Relaxed structures from a DFT study of interstitial Mo in SnO (P4/nmm)

They can include metastable forms and reference structures, such as a clean host or a free molecule. Learned potentials proposed many of the starting structures, and made any amorphous part.

A periodic cell (MoO24Sn24, net moment 2 μB), relaxed in HSE06:
49
Lattice="7.5891 -3.7946 4.7668 3.7946 7.5891 -4.7668 -3.7946 7.5891 4.7668" pbc="T T T"
Sn 6.676 6.688 -1.255
Sn 2.826 2.807 -1.207
Sn 2.826 6.691 -1.241
Sn 2.778 10.474 -1.047
O 4.767 2.82 -0.228
O 2.812 4.719 -0.2
O 6.674 4.742 -0.191
O 4.718 6.634 -0.195
O 0.958 2.82 -0.041
O 1.058 6.674 0.031
O 2.895 8.522 -0.014
O 4.705 10.449 -0.016
O 8.512 2.895 0.068
O 1.132 10.461 0.384
Sn 4.751 4.731 0.965
Sn 8.546 4.834 1.017
Sn 4.811 8.536 1.003
Sn 0.949 0.976 1.114
Sn 4.772 1.012 1.07
Sn 0.986 4.742 1.057
Sn 8.382 1.131 1.342
Sn 1.17 8.387 1.334
Sn 1.127 12.508 1.31
Sn 6.677 6.674 2.411
Sn 6.693 -0.926 3.525
Sn 2.826 2.888 3.486
Sn 2.931 10.423 3.527
Sn -0.895 6.649 3.614
Sn 6.7 3.01 3.679
Sn 2.978 6.625 3.741
Sn 6.645 10.329 3.734
O 4.829 -0.877 4.588
O 2.853 1.024 4.583
O 4.72 2.891 4.602
O 6.64 -2.855 4.725
O 6.73 1.017 4.651
O -0.93 8.557 4.748
O 2.813 4.67 4.761
O -0.894 4.827 4.804
O -2.793 6.656 4.771
O 1.035 6.681 4.788
O 2.905 8.599 4.754
Mo 6.65 6.627 4.967
O 6.683 4.578 5.204
O 4.603 6.579 5.19
O 6.632 8.689 5.183
Sn 4.803 1.002 5.78
Sn 0.985 4.754 5.913
Sn 4.584 4.521 6.052

A periodic cell (MoO24Sn24, charge +1, net moment 1 μB), relaxed in HSE06:
49
Lattice="7.5891 -3.7946 4.7668 3.7946 7.5891 -4.7668 -3.7946 7.5891 4.7668" pbc="T T T"
Sn 2.639 3.025 -1.364
Sn 2.837 6.669 -1.077
Sn 2.866 10.435 -1.141
Sn 6.576 6.616 -0.996
O 4.719 2.949 -0.383
O 2.788 4.714 -0.05
O 0.928 2.861 -0.029
O 8.554 2.914 -0.007
O 10.457 4.746 0.042
O 2.857 8.586 0.01
O 0.97 10.466 0.002
O 6.65 4.71 0.137
O 4.669 6.603 0.129
O 8.518 6.594 0.198
O 1.008 6.674 0.168
O 6.569 8.512 0.183
Sn 1.026 0.94 1.054
Sn 4.691 4.622 1.105
Sn 0.933 12.367 1.127
Sn 0.992 4.711 1.212
Sn 0.998 8.607 1.186
Sn 4.697 8.562 1.237
Sn 8.559 4.718 1.282
Sn 4.726 0.942 2.382
Sn -1.119 6.496 3.415
Sn 3.034 6.469 3.396
Sn 3.034 10.695 3.46
Sn 6.615 10.459 3.614
Sn 6.66 6.622 3.662
Sn 6.572 -0.937 3.778
Sn 2.847 2.796 3.755
Sn 6.67 2.888 3.791
O 0.989 6.596 4.383
O -1.022 8.554 4.415
O 2.933 8.592 4.38
Mo 0.972 8.576 4.611
O 2.872 4.747 4.699
O -0.963 4.786 4.718
O -2.86 6.625 4.698
O 4.72 6.624 4.733
O 6.598 8.547 4.742
O 0.953 2.889 4.811
O 4.734 2.887 4.941
O 6.657 4.801 4.941
O 6.678 0.965 4.954
Sn 0.952 4.87 5.8
Sn 4.659 8.564 5.793
Sn 4.718 0.936 6.021
Sn 4.694 4.794 5.972

A periodic cell (MoO24Sn24, charge +3, net moment 1 μB), relaxed in DD-RSH-CAM with forces of up to 0.19 eV/Å left:
49
Lattice="7.5891 -3.7946 4.7668 3.7946 7.5891 -4.7668 -3.7946 7.5891 4.7668" pbc="T T T"
Sn 6.634 6.624 -1.093
Sn 2.885 10.44 -1.142
Sn 2.899 6.593 -0.988
O 0.998 10.419 -0.14
O 10.441 4.762 0.041
O 8.505 6.636 0.043
O 2.874 8.516 -0.001
O 2.821 12.366 0.034
O 6.654 4.699 0.068
O 0.987 6.564 0.06
O 4.791 6.631 0.144
O 4.728 10.473 0.058
O 0.878 14.222 0.11
Mo 2.824 2.843 0.21
O 4.791 2.686 0.294
O 2.967 4.669 0.346
O 2.664 1.004 0.424
O 0.853 2.979 0.393
Sn 0.97 8.523 1.021
Sn 0.928 12.284 1.026
Sn 8.558 4.731 1.148
Sn 4.754 8.59 1.173
Sn 0.681 0.749 1.39
Sn 5.045 0.8 1.383
Sn 0.643 4.907 1.393
Sn 5 4.907 1.372
Sn -0.977 10.387 2.341
Sn 6.704 6.617 3.509
Sn 6.677 2.788 3.615
Sn 2.803 6.673 3.613
Sn 6.669 10.491 3.567
Sn 2.771 2.862 3.65
Sn 2.811 10.414 3.733
Sn 6.677 -0.916 3.798
Sn -0.972 6.684 3.798
O 6.689 8.54 4.528
O 6.699 4.653 4.614
O 4.774 6.612 4.561
O 2.802 0.971 4.728
O 4.677 2.888 4.671
O 2.797 4.799 4.738
O 4.801 10.421 4.738
O 0.922 6.72 4.847
O 6.547 1.025 4.891
O 2.951 8.487 4.872
Sn 4.736 4.742 5.687
Sn 4.884 8.531 5.723
Sn 4.631 0.985 5.898
Sn 0.942 4.762 5.939

A periodic cell (MoO24Sn24, charge +2, net moment 2 μB), relaxed in DD-RSH-CAM with forces of up to 0.22 eV/Å left:
49
Lattice="7.5891 -3.7946 4.7668 3.7946 7.5891 -4.7668 -3.7946 7.5891 4.7668" pbc="T T T"
Sn 2.632 3.037 -1.333
Sn 2.829 6.672 -1.107
Sn 2.844 10.408 -1.112
Sn 6.654 6.693 -0.965
O 4.754 2.945 -0.366
O 2.804 4.747 -0.053
O 0.918 2.875 -0.034
O 8.534 2.899 -0.035
O 6.671 4.765 -0.02
O 4.74 6.633 0.011
O 2.828 8.54 0.023
O 0.957 10.448 0.044
O 4.74 10.447 0.018
O 10.424 4.759 0.063
O 0.943 6.646 0.098
O 8.516 6.613 0.247
O 6.602 8.539 0.216
Sn 4.73 4.675 1.017
Sn 1.007 0.95 1.055
Sn 0.975 8.571 1.148
Sn 0.938 12.371 1.106
Sn 0.996 4.715 1.197
Sn 8.524 4.698 1.231
Sn 4.696 8.546 1.205
Sn 4.769 0.983 2.431
Sn -1.123 6.498 3.448
Sn 3.038 6.459 3.425
Sn 3.043 10.661 3.424
Sn 6.622 10.465 3.639
Sn 6.675 6.632 3.673
Sn 6.555 -0.932 3.825
Sn 2.857 2.803 3.799
Sn 6.621 2.845 3.876
O 0.962 6.604 4.449
O 2.924 8.563 4.393
O -1.005 8.572 4.469
Mo 0.968 8.575 4.57
O 2.863 4.739 4.724
O -0.975 4.762 4.696
O -2.854 6.648 4.711
O 4.742 6.613 4.715
O 6.621 8.56 4.752
O 6.652 4.75 4.874
O 6.656 0.948 4.998
O 4.729 2.891 4.992
Sn 0.927 4.836 5.787
Sn 4.678 8.555 5.764
Sn 4.7 4.807 5.966
Sn 4.716 0.941 6.068

A periodic cell (MoO24Sn24, charge +1, net moment 3 μB), relaxed in DD-RSH-CAM with forces of up to 0.14 eV/Å left:
49
Lattice="7.5891 -3.7946 4.7668 3.7946 7.5891 -4.7668 -3.7946 7.5891 4.7668" pbc="T T T"
Sn 2.666 3.025 -1.309
Sn 2.823 6.671 -1.115
Sn 2.827 10.413 -1.107
Sn 6.666 6.69 -0.962
O 4.751 3.043 -0.405
O 0.92 2.905 -0.007
O 8.565 2.929 -0.025
O 2.781 4.776 -0.041
O 6.702 4.78 0.003
O 4.735 6.629 -0.004
O 2.814 8.545 0.037
O 2.789 12.327 -0.036
O 0.91 14.205 -0.037
O 0.94 6.668 0.11
O 0.927 10.429 0.053
O 8.542 6.622 0.235
O 6.601 8.531 0.212
Sn 1.017 0.955 1.039
Sn 4.737 4.668 1.009
Sn 0.912 12.36 1.118
Sn 0.999 4.722 1.21
Sn 8.546 4.711 1.221
Sn 4.696 8.543 1.201
Sn 0.96 8.567 1.168
Sn 4.769 0.99 2.38
Sn 3.027 10.64 3.449
Sn -1.102 6.515 3.489
Sn 3.015 6.483 3.45
Sn 6.622 10.459 3.628
Sn 6.647 6.619 3.669
Sn 6.581 -0.916 3.828
Sn 2.864 2.8 3.799
Sn 6.619 2.846 3.886
O 0.97 6.51 4.417
O -1.1 8.557 4.44
O 3.021 8.581 4.359
Mo 0.968 8.575 4.501
O 2.893 4.715 4.726
O 4.747 6.591 4.743
O 6.594 8.541 4.738
O 6.656 -2.822 4.805
O 0.942 2.856 4.768
O 6.646 4.744 4.89
O 6.664 0.967 5.002
O 4.737 2.876 4.997
Sn 0.938 4.834 5.775
Sn 4.659 8.56 5.763
Sn 4.69 4.797 5.979
Sn 4.725 0.944 6.074

A periodic cell (MoO24Sn24, charge -1, net moment 1 μB), relaxed in DD-RSH-CAM with forces of up to 0.12 eV/Å left:
49
Lattice="7.5891 -3.7946 4.7668 3.7946 7.5891 -4.7668 -3.7946 7.5891 4.7668" pbc="T T T"
Sn 2.851 2.825 -1.163
Sn 2.839 6.673 -1.228
Sn 6.667 6.677 -1.163
Sn 2.74 10.483 -1.08
O 4.744 2.819 -0.135
O 2.817 4.703 -0.139
O 6.662 4.729 -0.123
O 4.697 6.644 -0.14
O 2.836 8.536 -0.107
O 0.962 2.826 -0.045
O 1.058 6.655 0.023
O 1.141 10.491 0.386
Sn 0.974 4.743 1.047
Sn 4.757 4.754 1.025
Sn 4.765 8.58 1.024
Sn 0.935 0.961 1.074
Sn 4.769 0.991 1.085
Sn 8.591 4.786 1.052
Sn 8.395 1.139 1.303
Sn 1.176 8.401 1.286
Sn 1.131 12.505 1.305
Sn 6.689 6.702 2.416
Sn 6.69 -0.944 3.534
Sn 2.82 2.878 3.499
Sn -0.894 6.652 3.62
Sn 2.897 10.441 3.556
Sn 6.699 3.018 3.684
Sn 2.985 6.639 3.744
Sn 6.659 10.295 3.713
O 6.696 -2.881 4.647
O 4.858 -0.895 4.617
O 2.842 1.049 4.619
O 6.735 1.023 4.639
O 4.733 2.898 4.613
O 0.894 2.907 4.652
O 2.828 4.67 4.748
O 4.717 10.436 4.748
O -0.9 4.839 4.792
O -2.775 6.648 4.764
O 1.034 6.665 4.779
O -0.928 8.55 4.754
O 2.872 8.592 4.762
Mo 6.653 6.637 4.965
O 6.695 4.574 5.191
O 4.595 6.585 5.175
O 6.654 8.707 5.194
Sn 4.816 0.996 5.777
Sn 0.979 4.734 5.859
Sn 4.594 4.532 6.029

A periodic cell (MoO24Sn24, charge +4, net moment 2 μB), relaxed in DD-RSH-CAM:
49
Lattice="7.5891 -3.7946 4.7668 3.7946 7.5891 -4.7668 -3.7946 7.5891 4.7668" pbc="T T T"
Sn 2.608 3.372 -1.873
Sn 6.578 6.631 -1.072
Sn 2.801 10.478 -1.115
Sn 2.866 6.73 -0.989
O 1.168 2.842 -0.358
O 3.063 4.647 -0.121
O 8.493 2.876 -0.024
O 8.429 6.612 0.024
O 0.895 10.492 -0.015
O 6.52 4.744 0.07
O 1.015 6.587 0.116
O 4.706 6.742 0.125
O 2.82 8.628 0.055
O 2.824 12.361 0.081
O 0.913 14.27 0.087
O 10.422 4.781 0.161
O 3.025 0.717 0.526
O 4.731 2.663 0.546
Mo 2.751 2.698 0.82
Sn 4.74 8.65 1.147
Sn 0.937 12.348 1.069
Sn 8.472 4.757 1.184
Sn 0.917 8.616 1.172
Sn 0.744 4.916 1.334
Sn 4.8 4.89 1.263
Sn 0.716 0.7 1.405
Sn 5.009 0.672 1.381
Sn 6.696 2.802 3.641
Sn 2.885 6.595 3.615
Sn 6.663 6.622 3.561
Sn 6.643 10.499 3.601
Sn 6.62 -1.01 3.728
Sn 2.886 2.829 3.681
Sn 2.692 10.421 3.776
Sn -0.876 6.721 3.851
O 6.635 8.59 4.611
O 2.819 0.993 4.721
O 4.779 2.794 4.696
O 0.984 2.901 4.67
O 2.944 4.667 4.7
O 6.687 4.697 4.69
O 4.79 6.653 4.692
O 1.081 6.535 4.83
O 2.916 8.487 4.814
O 6.664 0.859 4.888
Sn 4.806 8.58 5.675
Sn 4.81 4.718 5.818
Sn 4.687 0.93 5.902
Sn 1.011 4.681 5.902

A periodic cell (MoO24Sn24, charge -2), relaxed in DD-RSH-CAM with forces of up to 0.16 eV/Å left:
49
Lattice="7.5891 -3.7946 4.7668 3.7946 7.5891 -4.7668 -3.7946 7.5891 4.7668" pbc="T T T"
Sn 6.62 6.537 -1.056
Sn 2.841 6.555 -1.09
Sn 2.915 10.469 -1.111
O 4.532 2.932 -0.696
O 2.486 4.655 -0.183
O 0.915 6.81 -0.059
O 1.051 10.487 -0.058
O 0.915 14.124 -0.061
O 8.563 2.873 -0.002
O 6.638 8.432 -0.001
O 2.911 8.565 -0.006
O 6.61 4.635 0.128
O 10.464 4.62 0.082
O 4.666 6.506 0.1
O 8.611 6.565 0.053
O 2.752 0.686 0.495
O 0.813 2.738 0.605
Mo 3.067 2.821 0.822
Sn 0.953 8.617 1.046
Sn 4.75 8.493 1.126
Sn 0.972 12.338 1.08
Sn 8.586 4.686 1.162
Sn 0.926 4.797 1.285
Sn 0.86 0.758 1.4
Sn 4.956 0.864 1.474
Sn 4.931 4.774 1.511
Sn -0.967 10.586 2.94
Sn 2.817 2.818 3.55
Sn 6.561 6.681 3.529
Sn 6.676 2.855 3.61
Sn 2.794 6.741 3.59
Sn 6.646 10.407 3.639
Sn 2.769 10.491 3.587
Sn 6.818 -0.995 3.812
Sn -0.913 6.788 3.777
O 4.677 2.822 4.649
O 2.853 4.754 4.585
O 6.581 4.821 4.705
O 4.649 6.739 4.709
O 6.677 0.997 4.787
O 1.038 2.835 4.79
O -0.817 4.799 4.772
O 1.062 6.711 4.822
O 6.601 8.56 4.788
O 2.779 8.728 4.774
Sn 4.688 4.752 5.773
Sn 4.756 0.936 5.87
Sn 1.034 4.784 5.869
Sn 4.709 8.618 5.855

A periodic cell (MoO24Sn24, charge -4), relaxed in DD-RSH-CAM with forces of up to 0.15 eV/Å left:
49
Lattice="7.5891 -3.7946 4.7668 3.7946 7.5891 -4.7668 -3.7946 7.5891 4.7668" pbc="T T T"
Sn 2.846 6.311 -1.287
Sn 2.895 10.582 -1.213
Sn 6.558 6.583 -1.066
O 2.693 4.312 -0.846
O 2.904 8.718 -0.192
O 4.676 2.525 -0.118
O 1.075 10.575 -0.084
O 0.782 14.185 -0.074
O 10.281 4.7 -0.036
O 4.507 6.538 0.042
O 1.185 6.622 0.016
O 6.486 8.501 0.024
O 8.451 2.914 0.121
O 6.688 4.822 0.071
O 0.796 2.622 0.39
O 2.785 0.619 0.528
Mo 2.771 3.152 0.937
Sn 1.17 8.609 1.027
Sn 4.627 8.589 1.067
Sn 0.962 12.368 1.103
Sn 8.522 4.818 1.159
Sn 0.842 0.81 1.368
Sn 4.663 0.982 1.372
Sn 0.994 5.136 1.591
Sn 4.531 5.063 1.676
Sn -0.608 10.185 2.956
Sn 2.781 2.787 3.58
Sn 6.593 6.577 3.577
Sn 2.861 6.66 3.579
Sn 6.532 10.424 3.649
Sn 6.75 2.794 3.667
Sn -0.958 6.786 3.691
Sn 2.821 10.488 3.707
Sn 6.818 -0.921 3.834
O 3.159 8.499 4.448
O 4.704 2.773 4.644
O 2.847 4.693 4.677
O 4.785 -0.814 4.796
O 0.954 2.943 4.803
O 6.775 4.665 4.813
O -0.894 4.924 4.81
O 4.788 6.508 4.807
O 1.114 6.728 4.761
O 6.522 8.538 4.766
O 6.743 1.054 4.942
Sn 4.776 0.996 5.92
Sn 4.725 4.67 5.874
Sn 1.007 4.859 5.865
Sn 4.711 8.512 5.855

A periodic cell (MoO24Sn24, charge -3, net moment 1 μB), relaxed in DD-RSH-CAM with forces of up to 0.11 eV/Å left:
49
Lattice="7.5891 -3.7946 4.7668 3.7946 7.5891 -4.7668 -3.7946 7.5891 4.7668" pbc="T T T"
Sn 6.642 6.513 -1.149
Sn 2.884 10.43 -1.116
Sn 2.826 6.466 -1.04
O 4.541 2.927 -0.764
O 2.939 8.464 -0.066
O 6.647 8.461 -0.073
O 4.793 6.532 -0.017
O 8.584 6.562 0.027
O 0.835 6.709 -0.002
O 1.061 10.425 -0.039
O 0.876 14.153 0.034
O 6.625 4.618 0.104
O 10.511 4.712 0.069
O 2.71 4.95 0.431
O 2.717 0.719 0.494
O 0.938 2.85 0.633
Mo 3.063 2.828 0.582
Sn 8.565 4.705 1.143
Sn 4.75 8.451 1.076
Sn 0.945 8.571 1.154
Sn 0.938 12.281 1.177
Sn 0.817 0.748 1.392
Sn 4.845 4.843 1.439
Sn 0.816 4.924 1.38
Sn 4.938 0.877 1.454
Sn -0.921 10.392 2.673
Sn 2.812 2.795 3.579
Sn 6.646 2.847 3.612
Sn 6.579 6.654 3.599
Sn 2.803 6.796 3.591
Sn 6.675 10.418 3.618
Sn 2.797 10.488 3.556
Sn 6.863 -0.95 3.813
Sn -0.977 6.814 3.771
O 2.819 4.731 4.551
O 4.658 2.784 4.667
O 6.536 4.743 4.679
O -0.825 4.785 4.732
O 6.621 8.555 4.712
O 4.834 10.508 4.724
O 1.008 2.804 4.784
O 1.026 6.748 4.801
O 4.658 6.731 4.759
O 2.793 8.748 4.793
O 6.647 0.975 4.859
Sn 4.67 4.729 5.807
Sn 1.002 4.793 5.823
Sn 4.698 0.911 5.869
Sn 4.769 8.642 5.902

A periodic cell (MoO24Sn24, charge +2), relaxed in DD-RSH-CAM:
49
Lattice="7.5891 -3.7946 4.7668 3.7946 7.5891 -4.7668 -3.7946 7.5891 4.7668" pbc="T T T"
Sn 2.704 3.096 -1.336
Sn 2.811 6.708 -1.092
Sn 2.832 10.383 -1.109
Sn 6.631 6.719 -0.95
O 4.721 3.056 -0.38
O 2.778 4.795 -0.058
O 2.811 12.306 -0.073
O 0.982 2.826 -0.026
O 6.665 4.804 -0.013
O 4.711 6.65 0.024
O 4.731 10.436 0.025
O 0.935 10.455 0.034
O 10.425 4.725 0.084
O 0.941 6.67 0.122
O 2.808 8.552 0.055
O 8.537 6.614 0.222
O 6.602 8.533 0.259
Sn 4.718 4.682 1.023
Sn 0.97 0.926 1.066
Sn 0.952 12.386 1.086
Sn 1.006 4.698 1.19
Sn 8.511 4.705 1.221
Sn 0.943 8.586 1.171
Sn 4.68 8.553 1.238
Sn 4.762 0.967 2.421
Sn -1.046 6.433 3.428
Sn 2.975 6.401 3.435
Sn 2.97 10.726 3.42
Sn 6.618 10.468 3.617
Sn 6.653 6.639 3.659
Sn 6.601 -0.95 3.814
Sn 2.853 2.772 3.82
Sn 6.645 2.849 3.86
O 0.965 6.49 4.431
O -0.878 8.565 4.432
O 2.789 8.583 4.392
Mo 0.96 8.578 4.616
O 2.894 4.696 4.734
O -2.809 6.662 4.676
O 4.709 6.653 4.72
O 4.7 10.482 4.706
O 6.627 8.589 4.762
O 6.632 4.776 4.851
O 6.706 0.919 4.972
O 4.764 2.86 4.989
Sn 0.935 4.828 5.787
Sn 4.714 8.575 5.775
Sn 4.722 4.798 5.963
Sn 4.75 0.926 6.06

A periodic cell (MoO24Sn24, charge +2, net moment 4 μB), relaxed in DD-RSH-CAM with forces of up to 0.15 eV/Å left:
49
Lattice="7.5891 -3.7946 4.7668 3.7946 7.5891 -4.7668 -3.7946 7.5891 4.7668" pbc="T T T"
Sn 2.663 3.037 -1.339
Sn 2.83 6.671 -1.112
Sn 2.818 10.403 -1.081
Sn 6.686 6.719 -0.931
O 4.784 3.044 -0.449
O 0.895 2.932 -0.051
O 8.562 2.92 -0.031
O 2.806 4.772 -0.043
O 6.726 4.8 -0.05
O 4.765 6.624 -0.012
O 2.787 12.326 -0.03
O 0.903 14.23 -0.024
O 0.913 6.646 0.102
O 2.81 8.526 0.071
O 0.915 10.405 0.088
O 6.615 8.537 0.242
O 8.527 6.652 0.269
Sn 1.023 0.979 1.012
Sn 4.761 4.652 0.977
Sn 0.905 12.366 1.127
Sn 1.015 4.715 1.211
Sn 8.539 4.704 1.216
Sn 0.943 8.544 1.171
Sn 4.695 8.536 1.226
Sn 4.77 1.008 2.329
Sn 3.033 6.473 3.426
Sn 3.047 10.641 3.413
Sn -1.114 6.515 3.491
Sn 6.622 10.461 3.631
Sn 6.653 6.614 3.675
Sn 2.877 2.78 3.844
Sn 6.547 -0.882 3.864
Sn 6.587 2.812 3.928
O 3.027 8.564 4.327
O 0.977 6.507 4.387
O -1.098 8.586 4.415
Mo 0.977 8.577 4.446
O 2.903 4.701 4.708
O 4.751 6.587 4.735
O 6.6 8.542 4.745
O 6.64 -2.786 4.799
O 0.955 2.861 4.773
O 6.635 4.706 4.888
O 4.723 2.853 5.039
O 6.634 0.962 5.055
Sn 4.65 8.555 5.748
Sn 0.94 4.849 5.759
Sn 4.682 4.805 5.986
Sn 4.711 0.94 6.155

A periodic cell (MoO24Sn24, net moment 4 μB), relaxed in DD-RSH-CAM with forces of up to 0.15 eV/Å left:
49
Lattice="7.5891 -3.7946 4.7668 3.7946 7.5891 -4.7668 -3.7946 7.5891 4.7668" pbc="T T T"
Sn 2.84 2.826 -1.197
Sn 2.837 6.676 -1.224
Sn 6.678 6.684 -1.245
Sn 2.787 10.461 -1.039
O 4.762 2.84 -0.205
O 2.841 4.722 -0.174
O 6.669 4.744 -0.191
O 4.732 6.634 -0.194
O 0.976 2.838 -0.057
O 8.506 2.901 0.05
O 1.053 6.651 0.016
O 2.903 8.505 -0.015
O 4.711 10.439 -0.017
O 1.135 10.453 0.349
Sn 4.768 4.74 0.961
Sn 8.532 4.833 0.995
Sn 4.821 8.522 0.978
Sn 0.967 0.989 1.091
Sn 4.762 1.011 1.06
Sn 0.987 4.739 1.051
Sn 8.377 1.133 1.301
Sn 1.167 8.372 1.291
Sn 1.137 12.509 1.271
Sn 6.655 6.654 2.468
Sn 6.687 -0.922 3.55
Sn 2.834 2.888 3.512
Sn 2.918 10.427 3.542
Sn -0.895 6.654 3.609
Sn 6.677 2.988 3.699
Sn 2.969 6.631 3.749
Sn 6.654 10.347 3.746
O 4.819 -0.889 4.596
O 2.856 1.016 4.583
O 4.707 2.877 4.641
O 6.645 -2.846 4.742
O 6.708 1.006 4.678
O -0.922 8.576 4.721
O 2.813 4.677 4.761
O -0.891 4.823 4.777
O -2.778 6.671 4.766
O 1.026 6.679 4.779
O 2.883 8.607 4.753
Mo 6.655 6.633 5.121
O 6.643 8.696 5.144
O 6.677 4.575 5.17
O 4.597 6.596 5.161
Sn 4.78 0.985 5.788
Sn 0.982 4.758 5.887
Sn 4.586 4.537 6.038

A periodic cell (MoO24Sn24, net moment 2 μB), relaxed in DD-RSH-CAM:
49
Lattice="7.5891 -3.7946 4.7668 3.7946 7.5891 -4.7668 -3.7946 7.5891 4.7668" pbc="T T T"
Sn 2.833 2.815 -1.189
Sn 2.829 6.684 -1.221
Sn 6.672 6.684 -1.239
Sn 2.783 10.468 -1.031
O 4.765 2.826 -0.213
O 2.819 4.72 -0.188
O 6.67 4.738 -0.19
O 4.717 6.633 -0.193
O 0.966 2.824 -0.047
O 1.057 6.666 0.029
O 2.898 8.515 -0.008
O 4.703 10.444 -0.008
O 8.511 2.899 0.06
O 1.137 10.46 0.368
Sn 0.987 4.74 1.046
Sn 4.755 4.734 0.954
Sn 8.543 4.831 0.997
Sn 4.812 8.533 0.987
Sn 0.958 0.982 1.096
Sn 4.767 1.01 1.059
Sn 8.387 1.132 1.315
Sn 1.163 8.384 1.309
Sn 1.126 12.507 1.284
Sn 6.676 6.671 2.415
Sn 6.692 -0.925 3.543
Sn 2.829 2.888 3.51
Sn 2.922 10.424 3.546
Sn -0.893 6.651 3.628
Sn 6.695 2.997 3.694
Sn 6.651 10.342 3.748
Sn 2.968 6.629 3.756
O 4.827 -0.883 4.585
O 2.849 1.022 4.581
O 4.717 2.885 4.619
O 6.642 -2.851 4.735
O 6.725 1.011 4.661
O -0.925 8.563 4.739
O 2.81 4.672 4.767
O -0.892 4.827 4.8
O -2.786 6.663 4.772
O 1.032 6.68 4.79
O 2.895 8.604 4.761
Mo 6.653 6.631 5.007
O 6.684 4.575 5.178
O 4.598 6.584 5.17
O 6.637 8.698 5.16
Sn 4.797 0.994 5.767
Sn 0.982 4.754 5.898
Sn 4.59 4.534 6.032

A periodic cell (MoO24Sn24, charge +1, net moment 1 μB), relaxed in DD-RSH-CAM with forces of up to 0.17 eV/Å left:
49
Lattice="7.5891 -3.7946 4.7668 3.7946 7.5891 -4.7668 -3.7946 7.5891 4.7668" pbc="T T T"
Sn 2.635 3.03 -1.341
Sn 2.836 6.671 -1.058
Sn 2.863 10.429 -1.115
Sn 6.584 6.626 -0.98
O 4.715 2.943 -0.367
O 0.921 2.867 -0.032
O 8.557 2.915 -0.015
O 2.783 4.718 -0.048
O 2.854 8.585 0.018
O 0.968 10.46 0.008
O 6.654 4.714 0.121
O 4.673 6.608 0.116
O 8.528 6.595 0.194
O 1.006 6.675 0.161
O 6.569 8.516 0.183
Sn 1.022 0.944 1.032
Sn 4.698 4.632 1.077
Sn 0.931 12.363 1.111
Sn 0.987 4.721 1.196
Sn 0.991 8.6 1.165
Sn 4.701 8.557 1.217
Sn 8.556 4.722 1.254
Sn 4.727 0.936 2.407
Sn -1.121 6.495 3.442
Sn 3.035 6.463 3.416
Sn 3.031 10.688 3.479
Sn 6.618 10.461 3.632
Sn 6.661 6.625 3.685
Sn 6.571 -0.933 3.783
Sn 2.851 2.794 3.768
Sn 6.662 2.882 3.813
O 0.991 6.601 4.399
O -1.018 8.554 4.426
O 2.925 8.591 4.393
Mo 0.969 8.575 4.604
O 2.875 4.739 4.697
O -0.965 4.781 4.719
O -2.861 6.623 4.703
O 4.72 6.621 4.732
O 6.598 8.549 4.741
O 6.666 -2.834 4.796
O 0.959 2.885 4.801
O 4.73 2.891 4.941
O 6.655 4.8 4.936
O 6.683 0.961 4.951
Sn 0.95 4.863 5.78
Sn 4.662 8.565 5.771
Sn 4.721 0.937 5.99
Sn 4.702 4.79 5.957

A periodic cell (MoO24Sn24, charge +3, net moment 3 μB), relaxed in DD-RSH-CAM:
49
Lattice="7.5891 -3.7946 4.7668 3.7946 7.5891 -4.7668 -3.7946 7.5891 4.7668" pbc="T T T"
Sn 6.602 6.652 -1.07
Sn 2.813 10.484 -1.123
Sn 2.856 6.699 -1.014
O 1.178 2.728 -0.441
O 3.069 4.64 -0.195
O 8.471 2.878 -0.012
O 8.456 6.632 0.043
O 2.811 8.634 0.033
O 0.905 10.497 -0.028
O 0.913 14.257 0.031
O 6.541 4.776 0.068
O 10.41 4.765 0.116
O 4.698 6.751 0.109
O 2.848 12.374 0.08
O 1.015 6.58 0.152
O 2.963 0.722 0.522
O 4.773 2.701 0.514
Mo 2.735 2.777 0.826
Sn 4.721 8.645 1.149
Sn 0.947 12.352 1.076
Sn 8.486 4.755 1.18
Sn 0.931 8.623 1.161
Sn 0.752 0.699 1.341
Sn 4.815 4.905 1.25
Sn 4.962 0.729 1.395
Sn 0.746 4.922 1.382
Sn -1.176 10.853 2.874
Sn 2.865 6.603 3.648
Sn 6.655 6.64 3.568
Sn 6.612 10.485 3.592
Sn 6.636 -1.006 3.713
Sn 2.901 2.818 3.693
Sn 6.714 2.787 3.663
Sn -0.867 6.727 3.848
Sn 2.66 10.429 3.794
O 6.601 8.591 4.625
O 4.805 2.793 4.721
O 0.982 2.893 4.687
O 2.935 4.663 4.726
O 6.696 4.7 4.691
O 4.768 6.633 4.696
O 2.825 1.002 4.772
O 2.896 8.477 4.814
O 6.698 0.846 4.904
O 1.069 6.557 4.866
Sn 4.779 8.584 5.716
Sn 4.813 4.713 5.82
Sn 4.702 0.926 5.93
Sn 1.002 4.683 5.918

A periodic cell (MoO24Sn24, atomic moments summing to 2 μB), relaxed in r2SCAN+rVV10 with forces of up to 0.12 eV/Å left:
49
Lattice="7.5891 -3.7946 4.7668 3.7946 7.5891 -4.7668 -3.7946 7.5891 4.7668" pbc="T T T"
Sn 2.816 6.691 -1.255
Sn 6.678 6.694 -1.275
Sn 2.823 2.796 -1.21
Sn 2.767 10.484 -1.067
O 4.773 2.814 -0.221
O 2.807 4.717 -0.198
O 6.676 4.749 -0.195
O 4.713 6.64 -0.2
O 2.862 0.957 0.007
O 0.949 2.815 -0.031
O 1.056 6.678 0.046
O 2.878 8.533 -0.031
O 8.51 2.884 0.071
O 1.119 10.47 0.393
Sn 4.745 4.729 0.975
Sn 8.551 4.835 1.027
Sn 4.804 8.547 1.004
Sn 0.938 0.971 1.133
Sn 4.78 1.007 1.095
Sn 0.982 4.738 1.074
Sn 1.128 12.506 1.34
Sn 8.375 1.131 1.371
Sn 1.177 8.393 1.36
Sn 6.666 6.678 2.381
Sn 6.695 -0.931 3.504
Sn 2.828 2.891 3.461
Sn 2.935 10.421 3.515
Sn -0.896 6.649 3.611
Sn 6.715 3.023 3.664
Sn 2.986 6.624 3.73
Sn 6.641 10.31 3.722
O 4.831 -0.871 4.585
O 2.858 1.031 4.581
O 6.738 1.021 4.639
O 4.731 2.902 4.587
O 6.642 -2.862 4.705
O 0.909 2.873 4.73
O 2.824 4.666 4.761
O -0.898 4.828 4.813
O -2.803 6.644 4.774
O 1.042 6.675 4.792
O 2.911 8.591 4.754
Mo 6.647 6.626 4.898
O 6.69 4.591 5.222
O 4.614 6.575 5.206
O 6.626 8.672 5.21
Sn 4.818 1.014 5.785
Sn 0.991 4.754 5.925
Sn 4.586 4.516 6.074
